Simulation summary

Experimentally, ZrPt3 (Pm-3m) has a volume of 15.88 Å³/atom (diffraction). Experimentally, ZrPt3 (P63/mmc) has a formation enthalpy of -552 kJ/mol, or -1.43 eV/atom (298 K).
Q: What does DFT (PBEsol) give for Cu3Au-type ZrPt3 (compare: structure)?
A: The V_PBEsol is 15.96 Å³/atom and the formation energy calculated with the PBEsol functional is -1.057 eV atom⁻¹.

Q: What does HSE06 hybrid DFT give for NaCaYF6 (P3)?
A: The computed smallest direct band-gap energy Eg,dir is 10.07 eV.

Task: estimate the DFT (PBE) result for TiVS2 (P-3m1).
Answer: theoretical density 4.75 g/cm^3, decomposition energy (negative if stable) 77 meV/atom, atomisation energy per atom 5.36 eV atom⁻¹ and D(EF) 0.65 per eV per atom

Task: estimate the r2SCANh result for La2Pd2O5 (P42/m).
Answer: E_form -2.43 eV atom⁻¹

Task: estimate the r2SCAN+U result for CrThI4Br2 (Immm).
Answer: net spin moment 0.00 μB/atom

Task: estimate the r2SCAN meta-GGA result for Li7GdAg2 (C2/m) (remark: the magnetic order is undecided).
Answer: net spin moment 0.00 μB/atom

Q: What does r2SCAN meta-GGA give for Mo3Re3Si2 (R32)?
A: The atomic volume is 14.3 Å³/atom.

Task: estimate the DFT (PBE) result for La5SbSe4 (I4/mmm).
Answer: theoretical density 6.29 g/cm^3, decomposition energy (negative if stable) 16 meV/atom, atomisation energy per atom 5.27 eV atom⁻¹ and D(EF) 0.58 per eV per atom